r²SCAN gives V$_2$B$_3$ [Cmcm, orthorhombic] (uniaxial [100] strain of +2%) a lattice constant a of 3.082 Å, a lattice constant b of 18.28 Å, a lattice constant c of 2.959 Å, a density of 5.351 g/cm³, a mean distance to the nearest neighbour of 1.941 Å and a shortest distance from V to its first shell of neighbours of 2.214 Å. Experimentally, V2B3 (Cmcm) has a = 3.06, b = 18.429, c = 2.984 Å (diffraction, on the paper's own axes).

evGW@r2SCAN predicts that InSb$_3$STe$_2$Se$_3$ [Cm, monoclinic] has a calculated band gap of 0.61 eV.

r²SCAN gives B3N2P [I-4m2] (+1.5% biaxial strain in the (110) plane) a lattice constant a of 2.797 Å, a lattice constant c of 12.04 Å, a density of 3.224 g/cm³, a mean distance to the nearest neighbour of 1.689 Å, a shortest distance from N to its first shell of neighbours of 1.649 Å and a longest distance from N to its first shell of neighbours of 1.655 Å.

GGA-PBEsol predicts that Co$_4$HfZrSi$_4$ [Cmmm, orthorhombic] (remark: without LO-TO splitting) has a top optical phonon of 524 cm-1.